Calculated properties

Calculations on L12 Pd3Fe (space group Pm-3m) with LDA (VWN) yield a N(E) within ~0.2 eV of E_F of 0.964 states/eV per atom, an average Fermi velocity of 2.810 10⁵ m/s, a near-E_F spin polarization of -46.34 % and a highest spin magnetic moment among all atomic sites of 3.280 μB. Measurements on it find an ordered moment of 2.73 μB (ordered AuCu3 type, for Fe). With DFT (PBE), we obtain for Sr3Hg2 (space group P4/mbm, no. 127) (remark: doubtful) a N(E) within ~0.2 eV of E_F of 0.930 states/eV per atom.